Simulation summary

| formula | space group | case | method | remark | result | measured |
|---|---|---|---|---|---|---|
| Cu₆Tc₅O₁₆ | No. 5 | - | r2SCAN+U+rVV10 | - | incompressibility 49 GPa | - |
| Tl₂Hg₃Te₄ | No. 15 | - | r2SCAN+rVV10 | - | V/N 32.2 Å³/atom | volume 31.42 Å³/atom (293 K, diffraction) |
| simple cubic Bi | - | spin-restricted | r2SCAN+rVV10 | - | density 10.27 g/cm^3; E_coh per atom 2.49 eV/atom; N(E_F) 0.525 per eV per atom | Bi (R-3m): cohesive energy 2.15 eV per atom; Bi (native bismuth, R-3m): density 9.8 g/cm³ |
| Ni₃Pd₅Ag | No. 107 | - | PBEsol | the magnetic order is undecided | highest magnetic moment on any atom 0.86 μ_B; saturation magnetisation μ_0M_s 0.36 T; modulus of the electron spin polarization P(E_F) 73 %; energy advantage of parallel spin alignment over the best alternative arrangement 0.0 meV per magnetic atom | - |